Task: estimate the r2SCAN0 result for Cs2PbF6 (P-3m1).
Answer: computed E_g^dir 7.28 eV, density 5.51 g/cc and E_compound − E_competing phases -66 meV per atom

Task: estimate the hybrid DFT (HSE06) result for ScIn(PO4)2 (I-4m2).
Answer: computed E_g^dir 5.96 eV, density 4.50 g/cc and E_compound − E_competing phases 28 meV per atom

Q: What does hybrid DFT (HSE06) give for Y2WN4 (Pnma)?
A: The computed E_g^dir is 3.37 eV.

Q: What does hybrid DFT (HSE06) give for InGa4N5 (I-4)?
A: The computed E_g^dir is 2.35 eV, the density is 6.37 g/cc and the E_compound − E_competing phases is 46 meV per atom.
Experiment gives InGa4N5 (alloy, P63mc) a band gap of 2.58 eV (film, 51 nm, band-edge photoluminescence peak).

Q: What does hybrid DFT (HSE06) give for high-pressure δ-V2O5?
A: The computed E_g^dir is 2.81 eV.
Measurements on V2O5 (Pmmn) find a smallest direct gap of 2.3 eV (powder, diffuse reflectance).

Task: estimate the hybrid DFT (HSE06) result for Cs2InBi (I41cd).
Answer: computed E_g^dir 0.90 eV and bandgap calculated with spin–orbit coupling (SOC) 0.84 eV

Q: What does hybrid DFT (HSE06) give for ordered Mg0.2Zn0.8S (I-4)?
A: The computed E_g^dir is 3.59 eV.

Q: What does hybrid DFT (HSE06) give for Ge2SeS (R3m)?
A: The computed E_g^dir is 0.88 eV, the density is 4.74 g/cc and the E_compound − E_competing phases is 117 meV per atom.
Experiment gives Ge2SeS (alloy, Pnma) a smallest direct gap of 1.38 eV (polarised absorption and photoreflectance).